First-principles data

Compound; Symmetry; System; experimental value; Theory; V/N [A^3/atom]
Hf3Zr2S3Se7; P3m1; -1.5% biaxial strain in the (0001) plane; -; rVV10; 24.4
Sc2Ca2CAs2; P-6m2; uniaxial strain ∥ [0001]: +2.4%; -; PET-MAD-S 1.6 (machine-learned potential); 23.7
SnGe7; Amm2; uniaxial strain ∥ [100]: -2%; -; GFN1-xTB (tight binding); 25.0
TaP; I4_1md; uniaxial strain ∥ [100]: -1.6%; -; r2SCAN; 15.7
tausonite (TiSrO3); -; -; volume = 11.91 Å³/atom (diffraction); PET-OMat-S (machine-learned potential); 12.3
NiCo3Si8; C2/m; -; -; GFN1-xTB (tight binding); 13.9
B2 TaRu; Pm-3m; -; volume = 16.19 Å³/atom (diffraction); LDA; 15.1
SiGe; P-3m1; uniaxial strain ∥ [0001]: -1.5%; -; PBEsol; 21.2
Sr3TiMoO7; I4mm; +0.8% uniaxial strain along [100]; -; PBEsol; 13.0
ZnHgTe2; R3m; biaxial ε∥ = +1.2%, (0001) plane; -; PBEsol; 31.7
HfZr3S8; P-4m2; at 6 GPa; -; PBEsol; 18.9
LiK2Sb; Cmcm; -; -; PET-OMAD-S (machine-learned potential); 34.4
α-GeTe; R3m; at 1 GPa; GeTe (Fm-3m) at ambient pressure: volume = 26.81 Å³/atom (diffraction); SevenNet-l3i5 (machine-learned potential); 27.4
TaHfC; P3m1; -; -; revTPSS; 14.7
NiPd; P-3m1; -1% uniaxial strain along [11-20]; -; EAM (force field); 13.1
NiNa2O2; Immm; -; NiNa2O2 (Cmc21): volume = 11.84 Å³/atom (diffraction); PBEsol; 12.2